Calculated properties

We ran HSE06+D3(BJ) on VPtSe3Te (Cm) (+3% biaxial strain in the (100) plane) and found that its computed bandgap is 0.00 eV.
In the lab, SnBr2 (Pnma) shows a band gap of 3.4 eV. When SnBr2 (No. 164) is calculated with r2SCAN+rVV10, the computed bandgap is 2.10 eV.
We ran OFR2 on CrZr2NbN4 (No. 119) (AFM stacking of FM (001) layers) and found that its computed bandgap is 0.00 eV.
When Ir3Pt2Al5 (P4/mmm) is calculated with r²SCAN, the computed bandgap is 0.00 eV.
When Sr4Li3AgTe4F4 (I-42m) (-1% uniaxial strain along [110]) is calculated with GLLB-SC, the computed bandgap is 3.99 eV.
When Ga3AlP2SbAs (No. 1) is calculated with SCAN, the computed bandgap is 0.54 eV.
When Cu3In (No. 225) is calculated with HISS, the computed bandgap is 0.00 eV.
We ran SCAN on Ta2NbGe3C6 (No. 156) and found that its computed bandgap is 0.00 eV.
When 2H-CuAlO2 (No. 194) (uniaxially strained by +2.4% along [11-20]) is calculated with GW (G0W0 from PBEsol), the computed bandgap is 3.05 eV.
We ran r²SCAN on KLiSn4Br10 (No. 97) (keeping the KLiSn4I10 lattice) and found that its computed bandgap is 2.82 eV.
When Lu2SSe2 (No. 71) (uniaxially strained by -1% along [001]) is calculated with mTASK, the computed bandgap is 2.33 eV.
We ran HSE06 on BaNiO2 (Cmcm) (+2.4% biaxial strain in the (100) plane) and found that its computed bandgap is 3.02 eV.
Experimentally, unstrained Ba2OTe (P4/nmm) has a band gap of 2.93 eV (single crystal, optical absorption edge). When Ba2OTe (No. 129) (-3% equibiaxial strain in (001)) is calculated with r²SCAN, the computed bandgap is 2.15 eV.
We ran sX-LDA on Li2GeSe3 (Cc) and found that its computed bandgap is 2.25 eV.
When TiPt2CoGe2 (P-6m2) (at 9 GPa) is calculated with HSE06, the computed bandgap is 0.00 eV.
When Na2SrSiSe4 (No. 121) is calculated with WC, the computed bandgap is 2.17 eV.
When Sc2Si4O11 (P-1) (-0.8% uniaxial strain along [100]) is calculated with TASK, the computed bandgap is 5.63 eV.
When PtCo2CuRuAl5 (No. 8) (uniaxially strained by +1.5% along [010]) is calculated with EV93, the computed bandgap is 0.00 eV.
We ran CAM-B3LYP on Ca2BiI (No. 166) (keeping the Sr2BiI lattice) and found that its computed bandgap is 4.25 eV.
We ran r²SCAN on CuCoRhF6 (No. 149) (moments aligned ↑↑↓) and found that its computed bandgap is 0.58 eV.
When ScCa2TaO6 (No. 225) (keeping the ScPb2TaO6 lattice) is calculated with r²SCAN, the computed bandgap is 3.62 eV.
When Y10CdAg (No. 47) is calculated with HSE06, the computed bandgap is 0.00 eV.
When an atomically thin sheet of PdNb2Se6 (keeping the PdNb2S6 lattice) is calculated with PBEsol, the computed bandgap is 0.00 eV.
Experiment gives CdTe (F-43m) a band gap of 1.44 eV (298 K). When cinnabar-type CdTe is calculated with HSE06, the computed bandgap is 1.03 eV.